Task: estimate the HSEsol result for a two-dimensional structure of HfS2 (+2% uniaxial strain along a shortest lattice vector, other dimensions held).
Answer: calculated smallest valence-to-conduction band gap at the same k-point 2.812 eV

Task: estimate the SCAN result for ordered Ba0.5Sr0.5TiO3 (Pmm2) (+2.4% uniaxial strain along [001]).
Answer: calculated smallest valence-to-conduction band gap at the same k-point 2.793 eV
When Ba0.5Sr0.5TiO3 (alloy, Pm-3m) is measured, the smallest direct gap is 3.96 eV (film, optical transmittance).

Q: What does DFT (PBEsol) give for Cd3BeS2Se2 (Cmm2)?
A: The calculated smallest valence-to-conduction band gap at the same k-point is 1.290 eV.

Task: estimate the GW (G0W0 from PBE) result for BiScSTe2 (R3m).
Answer: calculated smallest valence-to-conduction band gap at the same k-point 0.904 eV

Q: What does DFT (PBE) give for CsPbF3 (Amm2)?
A: The calculated smallest valence-to-conduction band gap at the same k-point is 3.126 eV.

Task: estimate the DFT (r2SCAN) result for BaCd2CSe (P3m1) (+2% biaxial strain in the (0001) plane, other dimensions held) (remark: doubtful: the gap is so narrow that the bands may be crossed or inverted).
Answer: calculated smallest valence-to-conduction band gap at the same k-point 0.125 eV

Q: What does GW (G0W0 from PBE) give for InGaAlN3 (P3m1)?
A: The calculated smallest valence-to-conduction band gap at the same k-point is 1.266 eV.

Task: estimate the DFT (r2SCAN) result for Cd2HgSeTe2 (P3m1) (+1.5% biaxial strain in the (0001) plane, other dimensions held) (remark: doubtful: the gap is so narrow that the bands may be crossed or inverted).
Answer: calculated smallest valence-to-conduction band gap at the same k-point 0.096 eV